| Crystal | Symmetry | Case | Theory | Result | experiment |
|---|---|---|---|---|---|
| C14 HfAl2 | P63/mmc | - | DFT-r2SCAN | a 5.226 Å; c lattice constant 8.641 Å | a = 5.23, c = 8.651 Å (Zn2Mg type) |
| hexagonal Sc3In | P63/mmc | - | r²SCAN0 | volume per atom 23.1 A^3/atom | volume 23.13 Å³/atom (diffraction) |
| BiCuOSe | P4/nmm | - | revTPSS | longitudinal sound velocity 3.89 km/s; shear-wave speed 2.01 km/s; Θ_D 259 K | longitudinal speed of sound 3.29 km/s (polycrystal, 295 K, ultrasonic pulse-echo), transverse speed of sound 1.9 km/s (polycrystal, 295 K, ultrasonic pulse-echo), Debye temperature 243 K (298 K, from elastic constants) |
| monazite LaPO4 | - | - | PBE0 | elastic modulus C33 170 GPa; elastic modulus C44 47.2 GPa; elastic modulus C66 47.5 GPa | - |
| BaV6O11 | P63/mmc | - | DFT-r2SCAN | a 5.802 Å; c lattice constant 13.227 Å | - |
| Hf2SnC MAX phase | - | - | r²SCANh | a 3.314 Å; c lattice constant 14.510 Å | a = 3.32, c = 14.38 Å (MAX phase) |
| hexagonal Hg3AsS4Br | P63mc | r²SCAN-relaxed geometry | DD-RSH-CAM with spin-orbit coupling | theoretical electronic band gap 2.73 eV | band gap 2.43 eV (optical absorption) |
| zinc-blende InSb | F-43m | on the r2SCAN+rVV10 structure | r²SCAN with spin-orbit coupling | theoretical electronic band gap 0.00 eV | band gap 0.17 eV (zincblende, 300 K) |
| Cs2CdGe3Se8 | P212121 | - | HSE06+D3 | theoretical smallest valence-to-conduction band separation at the same k-point 2.38 eV | band gap 2.49 eV (orthorhombic) |
| columbite CaNb2O6 | - | r²SCAN-relaxed geometry | r²SCAN with independent particles and HSE06's gap, at 589 nm | refraction index 2.15; birefringence magnitude 0.0763 | refractive index 2.07 (fersmite, at 589 nm, least principal value, natural mineral, about 6 wt% rare-earth oxides and 2 wt% TiO2) |
| tetragonal TlSe | - | - | BLYP | a 8.626 Å; c lattice constant 7.383 Å | a = 8.04, c = 7.01 Å (TlSe type) |
| hcp Gd | - | - | DFT-r2SCAN | Gd spin moment 7.58 μB | ordered moment 6.44 μB (single crystal, for Gd, local 4f moment by spin density integration, below saturation at unstated measurement temperature, excludes conduction electron polarization, polarized neutron diffraction) |